According to GGA-PBEsol, Co2RhNi3Mg6 (space group #71) (under biaxial strain of -1% in the (001) plane) (remark: without LO-TO splitting) has a top zone-centre optical mode of 353 cm⁻¹.
At the HSE level, ScRhPdCd (space group #216) shows a volume of 17 Å³/atom.
At the HSE level, ScAgCuIn (space group #216) (under biaxial strain of -2% in the (001) plane) shows an electronic DOS in a window of about ±0.2 eV centered on the Fermi energy of 0.296 states/eV per atom, a Fermi velocity averaged over the Fermi surface of 7.209 10⁵ m/s, a strain-induced change in total energy of 3.517 meV/atom and a mean biaxial stress (tension positive) of -1.521 GPa.
According to HISS, Cd4HgSeTe4 (space group #119) (remark: without LO-TO splitting) has a top zone-centre optical mode of 175 cm⁻¹.
According to TM, SrIn2I4 (space group #12) (1 GPa) has a volume of 38 Å³/atom.
At the r²SCAN+D3(BJ) level, BiAsS3 (space group #31) shows a mean nearest-neighbour (NN) distance of bismuth for a coordination number of 3 of 2.676 Å.
At the LDA+U level, CuMg2As2O8 (space group P-1) shows a magnetization M of 0.1 μ_B/atom.
Experiment gives MnO (Fm-3m) a band gap of 3.6 eV. According to PBEsol+DMFT, manganese(II) oxide (space group #36) has a theoretical energy band gap of 2.1 eV.
At the HSE06+D3(BJ) level, Bi3S3O2 (space group #139) (uniaxial ε_[100] = +3%, ε⊥ = 0) shows a theoretical smallest valence-to-conduction band gap at the same k-point of 0.661 eV, a strain-induced change in total energy of 8.656 meV/atom and an applied uniaxial stress (σ > 0 for tension) of 4.534 GPa.
According to GGA-PBEsol, SrHOBr (space group #186) has an elastic tensor component C13 of 20.14 GPa, an elastic tensor component C33 of 62.50 GPa, an elastic tensor component C44 of 10.02 GPa, an isotropic Poisson ratio (VRH) of 0.323, an isotropic aggregate VP of 3.800 km/s and an isotropic aggregate VS of 1.942 km/s.
According to GGA-PBEsol, Co3Al2Ge2 (space group #71) (under biaxial strain of +1% in the (100) plane) has a volume of 13 Å³/atom.
At the r²SCAN+rVV10 level, α-GeSe (space group Pnma) (-0.5% uniaxial strain along [010]) shows a strain-induced change in total energy of 0.118 meV/atom and an applied uniaxial stress (σ > 0 for tension) of -0.306 GPa.
According to rVV10, ZnWSe4 (space group #15) (3 GPa) has a longest Se–neighbour distance in the first coordination sphere of 2.737 Å and a volumetric strain of -9.075 %.
In experiments on SiO2 (P42/mnm), the highest zone-centre phonon is 966.2 cm⁻¹ (Raman). At the PET-OMAD-S (machine-learned potential) level, pyrite-type silica (remark: without LO-TO splitting) shows a top zone-centre optical mode of 806 cm⁻¹.
At the HSE level, SiCN2 (space group #31) shows a theoretical energy band gap of 2.8 eV.
According to vdW-DF3-opt2, BeZn3SeTeS2 (space group #25) has a mixing energy relative to BeZn3SeTe3 and BeZn3SeS3 in the Pmm2 structure of 34.11 meV/atom.